First-principles data

Rb2Cd5As4 [Cmcm] by r²SCAN+rVV10 → calculated band-gap energy 0.18 eV
CaSiAs2 [I-42d] by HSE06 hybrid DFT → calculated band-gap energy 1.56 eV
NbRhSb [F-43m] by r2SCAN meta-GGA → calculated band-gap energy 0.00 eV
LaAg3S3 [R-3] by r2SCAN meta-GGA → calculated band-gap energy 1.66 eV
Mg4TiN4 [P-1] by HSE06 hybrid DFT → calculated band-gap energy 2.78 eV
Al2Ge2O7 [C2/c] by G0W0 with spin-orbit coupling → calculated band-gap energy 7.01 eV
Ga4GeS4 [Pa-3] by HSE06 hybrid DFT → calculated band-gap energy 2.82 eV
Bi4SnTe7 [P-3m1] by HSE06+D3 → calculated band-gap energy 0.59 eV
NbSe4 [P-1] by HSE06 hybrid DFT → calculated band-gap energy 0.57 eV
Ag2ZnSnS4 [I-42m] by DD-r²SCANH with spin-orbit coupling → calculated band-gap energy 1.54 eV
orthorhombic MgSnN2 by HSE06 hybrid DFT → calculated band-gap energy 2.30 eV; vs measured: MgSnN2 (alloy, Fm-3m): band gap = 2.3 eV
Gd4SiS3 [I4/mmm] by r2SCAN meta-GGA → calculated band-gap energy 0.00 eV